formula	symmetry	system	theory	result	experiment
Ba5CaIr4O18	No. 1	-	r²SCAN	D_calc 7.31 g/cm^3; formation energy with respect to competing phases 40 meV per atom; cohesive energy Ec 5.16 eV per atom	-
CeNBr	No. 129	Zn_i defect	the study of a defect (r2SCAN, against HSE06's band edges, with one trapped carrier's self-interaction removed)	defect formation energy E_f (EF at midgap, most favorable chemical potentials) 0.53 eV; energy to form the interstitial from its elemental reservoir at a mid-gap Fermi level 0.53 eV	-
BaBi2O6	No. 162	Zn_i defect	the study of a defect (r2SCAN, against HSE06's band edges)	defect formation energy E_f (EF at midgap, most favorable chemical potentials) -0.51 eV; energy to form the interstitial from its elemental reservoir at a mid-gap Fermi level -3.63 eV	-
strontium silicofluoride	No. 148	-	r²SCAN	E_f -3.78 eV per atom	-
rutile SnO2	P42/mnm	-	r2SCAN+rVV10	atomic volume 12.0 Å³ per atom	volume 11.92 Å³/atom (diffraction)
TiNbC2 (31-1)	No. 12	-	r²SCAN	workfunction 3.70 eV	-
Hf5Au3	No. 123	-	r²SCAN	E_f -0.45 eV per atom	-
AuHf6Mo11O48	No. 1	-	HSE06	calculated electronic band gap 2.22 eV	-
IrGe4 (10-10)	No. 152	-	r²SCAN	surface energy 1.10 J m-2	-
Zr16CoSi7	No. 97	-	r²SCAN	atomic volume 19.3 Å³ per atom	-
HfTa3Co2	No. 42	-	r²SCAN	compression modulus 210 GPa	-
Pd6SnSb	No. 123	Al_i defect	r²SCAN	binding energy of a single interstitial Al atom -0.95 eV; voltage for inserting one aluminum atom -0.32 V; effective volume of one added aluminum atom 34.1 Å³; net spin moment change of the simulation cell after inserting one aluminum atom 0.00 Bohr magnetons	-